GdMnGe₂O₇ in Cmme by r2SCAN → largest spin moment on one atom 6.941 μB
NiVO₄ in C2/c, (1 1 0) face, film 13.6 angstroms in thickness by r2SCAN+rVV10 → largest spin moment on one atom 1.536 μB
RaSrNiWO₆ in F4̄3m by r2SCAN+rVV10 (remark: not the ground state) → largest spin moment on one atom 1.718 μB
rubidium nickel tribromide in P6₃/mmc by SCAN+rVV10 (remark: not the ground state) → largest spin moment on one atom 1.553 μB
chromium selenide bromide in P3m1, nanosheet, 1-layer by rVV10+SOC → largest spin moment on one atom 3.015 μB, largest orbital moment on one atom, in size 0.003 μB
nickel metasilicate in C2/c, (0 0 1) face, film 7.3 angstroms in thickness by HSE06 → largest spin moment on one atom 1.756 μB
TlCrOsO₆ in P312, (112̄0) face, film 5.1 angstroms in thickness by PBEsol+SOC → largest spin moment on one atom 1.004 μB, largest orbital moment on one atom, in size 0.014 μB
silicon dioxide in I4̄2d, iron substitutional on silicon (FeSi), Fe doping level: 25% by r2SCAN+rVV10 (remark: doubtful: the cells may differ in a second way, such as a distortion that only some of them made, so their differences needn't come from the stated change) → largest spin moment on one atom 3.239 μB
TaCrP in P31m by r2SCAN+rVV10 (remark: doubtful: the cells may be in different spin or electronic states, so their differences needn't come from the stated change) → largest spin moment on one atom 0.000 μB
trirutile Cr₂TeO₆ by r2SCAN → largest spin moment on one atom 2.561 μB; vs observed: ordered moment 2.45 μB (powder, for Cr, 4.2 K, neutron diffraction)
MnTiF6 in Fm-3m by HISS → largest spin moment on one atom 4.493 μB
Bi₂MnNiO₆ in P2₁/c by optPBE-vdW → largest spin moment on one atom 2.798 μB
GdBiS₃ in Cm by rMS-RPBEl → largest spin moment on one atom 6.813 μB
ZnVO₃ in Pnma by HSE06 → largest spin moment on one atom 0.866 μB
Ba₂VSe₃S in P2₁ by HSE06 → largest spin moment on one atom 1.068 μB
TiMn₂S₆, nanosheet by LDA (remark: doubtful: the moment doesn't fit the electron count, so bands are partly filled on this k-mesh) → largest spin moment on one atom 3.151 μB
EuMoO₄Cl in C2/m by TASK → largest spin moment on one atom 5.936 μB
CuO in P42/mmc, Mo substituting for Cu, 1 in 16 by HSE06 → largest spin moment on one atom 1.840 μB
Ta₂VO₆ in P3̄1m by LDA+U → largest spin moment on one atom 2.675 μB
nickel tetrafluoride in P1̄ by rVV10 (remark: doubtful: it relaxed to a cell whose proportions differ from the given one's by over 8%) → largest spin moment on one atom 1.687 μB
BaMg₂As₂O₈ in R3̄, tungsten substitutional on arsenic (WAs), sublattice concentration 1/8 by r2SCAN+D3(BJ)-ATM (remark: doubtful: differences from other cells or methods may come from unequal k-meshes, smearings or other settings) → largest spin moment on one atom 0.411 μB
Ti4Cu2O in Fd-3m by HSEsol → largest spin moment on one atom 0.443 μB
TiNbFe4 in F-43m by LDA (remark: doubtful: the result may owe much to the strain of another method's geometry) → largest spin moment on one atom 1.398 μB
cobalt(II) pyrophosphate in P2₁/c, (0 1 0) face, film 14.5 angstroms in thickness by HISS (remark: not the ground state) → largest spin moment on one atom 2.740 μB